DFT-PBEsol predicts that Cu<sub>5</sub>Sn<sub>3</sub> [P-6m2] has a volume of 16.4 Å³ per atom.

rev-vdW-DF2 gives Al<sub>2</sub>Ge<sub>4</sub>O<sub>11</sub> [P-1] (+1% strain along [010], no Poisson relaxation) an electron effective mass of 0.43 electron masses.

Experimentally, MnAs (P63/mmc) has a formation enthalpy of -59.9 kJ/mol (powder). DFT (LDA) gives MnAs (manganese monoarsenide) [P6<sub>3</sub>/mmc] (P63/mmc before relaxation) a formation energy of -0.17 eV per atom.

DFT-PBE predicts that antifluorite dipotassium monoxide [Fm-3m] has a shear modulus (Hill average) of 15.33 GPa, a Young's modulus (Hill average) of 39.94 GPa, an elastic constant C11 of 73.25 GPa, an elastic constant C12 of 14.01 GPa and an elastic constant C44 of 9.54 GPa.

PBEsol+D3(BJ) predicts that SrMg<sub>2</sub>CO [P3m1] ((10-10)-plane biaxial strain: -2.4%) has a volume of 14.4 Å³ per atom.

DFT-PBEsol gives TaNb<sub>3</sub> [Fm-3m] ((001)-plane biaxial strain: +1%) a density of states within about 0.2 eV of the Fermi level of 1.462 states/eV per atom, a mean Fermi velocity of 5.304 10⁵ m/s, an energy relative to the unstrained cell of 2.453 meV/atom and a mean in-plane stress, positive in tension of 2.516 GPa.

DFT-PBE predicts that LaRu3Si2 [P6/mmm] (at 4 GPa) has a change in volume of -2.202 %.

In the lab, unstrained HfN (cubic, Fm-3m) shows a density of 13.9 g/cm³. DFT-r2SCAN gives rock salt hafnium(III) nitride [Fm-3m] ((001)-plane biaxial strain: +3%) a density of 13.29 g/cm³, a mean distance to the nearest neighbour of 2.227 Å, a shortest distance from Hf to its first shell of neighbours of 2.227 Å, a longest distance from Hf to its first shell of neighbours of 2.323 Å and a strain normal to the (001) plane of -1.252 %.

SevenNet-l3i5 (machine-learned potential) gives NiCuAl<sub>3</sub> [P-3m1] a volume of 14.4 Å³ per atom.

rigid-ion Morse (force field) predicts that SnGeSi2O8 [Immm] (+1% uniaxial strain along [100]) has a volume of 9.5 Å³ per atom.

revPBE gives SrFe<sub>2</sub>GeO<sub>6</sub> [P4/mmm] (external pressure of 2 GPa) a density of states within about 0.2 eV of the Fermi level of 0.214 states/eV per atom, a spin polarisation near the Fermi level of -29.72 % and a largest spin moment on one atom of 2.697 μB.

DFT-PBE gives Ga<sub>2</sub>AlNAs<sub>2</sub> [P3m1] ((0001)-plane biaxial strain: +0.75%) a volume of 19.6 Å³ per atom.